{"compound": "ScInAl2O6", "space_group": "R3", "system": "+2% biaxial strain in the (10-10) plane", "method": "PBEsol", "strain energy Es [meV atom⁻¹]": 7.259, "⟨σ∥⟩ (tension positive) [GPa]": 6.037}
{"compound": "silver copper bromide AgCuBr2", "space_group": "P3m1", "method": "PBE", "mean atomic volume [Å³ per atom]": 27}
{"compound": "B2CSe", "space_group": "P3m1", "method": "LAK", "computed Eg (direct) [eV]": 3.961}
{"compound": "ordered SrHf0.5Ti0.5O3", "space_group": "Amm2", "system": "-1.5% biaxial strain parallel to (100)", "method": "PBE", "longest Sr–neighbour distance in the first coordination sphere [Å]": 3.087, "strain component in the direction normal to (100) [%]": 0.879}
{"compound": "NbW2Mo", "space_group": "P2/m", "system": "+2% biaxial strain in the (001) plane, other dimensions held", "method": "PBEsol", "density of electronic states g(E) within roughly 0.2 eV on either side of the Fermi level [states/eV per atom]": 0.431, "mean Fermi speed [10⁵ m/s]": 7.422, "strain energy Es [meV atom⁻¹]": 23.26, "⟨σ∥⟩ (tension positive) [GPa]": 11.39}
{"compound": "yttrium scandium nitride Y2Sc3N5", "space_group": "R-3m", "system": "-1.5% biaxial strain parallel to (10-10)", "method": "SevenNet-l3i5 (machine-learned potential)", "mean atomic volume [Å³ per atom]": 13}
{"compound": "Al3As2Sb", "space_group": "P3m1", "method": "LDA", "c13 [GPa]": 36.47, "c33 [GPa]": 133.6, "c44 [GPa]": 32.00, "ν_VRH": 0.271, "HV (empirical estimate) [GPa]": 5.525, "longitudinal wave velocity of the polycrystalline aggregate [km/s]": 5.387}
{"compound": "MoSSe", "space_group": "P6_3mc", "method": "PBE+D3(BJ)", "mean atomic volume [Å³ per atom]": 18}
{"compound": "molybdenum cobalt boride MoCo2B4", "space_group": "Immm", "method": "LDA", "mean atomic volume [Å³ per atom]": 8, "measured": "volume = 8.34 Å³/atom (diffraction)"}
{"compound": "ordered In0.25Al0.75N", "space_group": "Cm", "method": "AM05", "computed band-gap energy [eV]": 2.3}
{"compound": "ordered LiTa0.5Nb0.5O3", "space_group": "R3", "method": "PBE0@PBE", "computed Eg (direct) [eV]": 6.732}
{"compound": "ordered Ge1.5Si1.5N4", "space_group": "C2", "method": "PET-OMat-S (machine-learned potential)", "formation energy from the elements [eV per atom]": -0.6}
{"compound": "t-hafnium(IV) oxide", "system": "(001) in-plane biaxial strain of +1.5%, no out-of-plane cell relaxation", "method": "GW (G0W0@LDA)", "computed Eg (direct) [eV]": 6.405, "measured": "unstrained HfO2 (phase not stated): smallest direct gap = 5.9 eV"}
{"compound": "ordered MoS0.5Se1.5", "system": "isolated sheet", "method": "GFN1-xTB (tight binding)", "computed Eg (direct) [eV]": 1.342}
{"compound": "YTaO4", "space_group": "P21", "system": "+3.38% shear strain between [001] and [010]", "method": "mBJ", "CBM effective mass [m_0]": 1.72}
{"compound": "Bi5SbSeTe8", "system": "isolated sheet, uniaxially strained by -0.75% along a shortest lattice vector", "method": "PBEsol", "electron affinity [eV]": 4.5}
{"compound": "WCrSb2Cl2", "space_group": "P-6m2", "method": "rev-vdW-DF2", "mean atomic volume [Å³ per atom]": 22}
{"compound": "4H-stannic sulfide", "space_group": "P6_3mc", "system": "-0.8% biaxial strain parallel to (0001)", "method": "PBE+D3", "strain energy Es [meV atom⁻¹]": 1.350, "⟨σ∥⟩ (tension positive) [GPa]": -1.175}
{"compound": "ordered Mg0.5Zn0.5O", "space_group": "P-4m2", "method": "GLLB-SC", "computed Eg (direct) [eV]": 4.195, "measured": "Mg0.5Zn0.5O (alloy, P63mc): band gap = 4.5 eV (film)"}
{"compound": "magnesium tin oxide MgSnO2", "space_group": "I4mm", "method": "HSE06@PBE", "computed Eg (direct) [eV]": 2.976}
{"compound": "Pb6MgSe7", "space_group": "R-3m", "method": "r2SCAN", "computed Eg (direct) [eV]": 0.610}
{"compound": "MgMnSSe", "system": "isolated sheet, in the unit cell of MnFeSSe", "method": "r2SCAN", "remark": "doubtful", "work function Φ [eV]": 4.9}
{"compound": "vanadium molybdenum nitride VMoN2", "space_group": "P-6m2", "system": "+0.5% uniaxial strain parallel to [11-20]", "method": "PBE", "density of electronic states g(E) within roughly 0.2 eV on either side of the Fermi level [states/eV per atom]": 0.494, "mean Fermi speed [10⁵ m/s]": 4.075, "strain energy Es [meV atom⁻¹]": 0.370, "axial stress under uniaxial loading (tensile positive) [GPa]": 2.752}
{"compound": "Ba2SnTiO6", "space_group": "P4/mmm", "method": "HSE06", "computed band-gap energy [eV]": 3.1}
{"compound": "alpha-titanium nitride bromide", "space_group": "Pmmn", "system": "-0.75% biaxial strain parallel to (001)", "method": "PET-OMAD-S+D3(BJ) (machine-learned potential)", "remark": "without LO-TO splitting", "highest phonon wavenumber at q = 0 (without LO–TO splitting) [cm⁻¹]": 662}
{"compound": "In2CS", "space_group": "R-3m", "method": "PBEsol", "total density of states (TDOS) at EF [states/eV per atom]": 0.252, "mean Fermi speed [10⁵ m/s]": 6.000}
{"compound": "C5GeSi4Sn2", "space_group": "P3m1", "system": "(10-10) in-plane biaxial strain of +3.6%, no out-of-plane cell relaxation", "method": "r2SCAN", "computed band-gap energy [eV]": 0.0}
{"compound": "Pb2SSe", "space_group": "Amm2", "method": "PBE0", "computed band-gap energy [eV]": 1.9, "measured": "PbS0.5Se0.5 (alloy, Fm-3m): band gap = 0.33 eV (300 K)"}
{"compound": "Ga3Al2InN3P3", "space_group": "P31m", "method": "LDA", "formation energy from the elements [eV per atom]": -0.6}
{"compound": "SSe2Zn3", "space_group": "P3m1", "system": "+1% uniaxial strain parallel to [1-100]", "method": "LDA", "mean atomic volume [Å³ per atom]": 21}
{"compound": "Fe-Ni compound Fe2Ni", "space_group": "P-3m1", "method": "PBEsol", "net magnetization [Bohr magnetons per atom]": 1.9}
{"compound": "rubidium nitride RbN2", "space_group": "I4/mmm", "system": "+0.75% biaxial strain parallel to (100)", "method": "PET-OMat-S (machine-learned potential)", "strain energy Es [meV atom⁻¹]": 0.346, "⟨σ∥⟩ (tension positive) [GPa]": 0.276}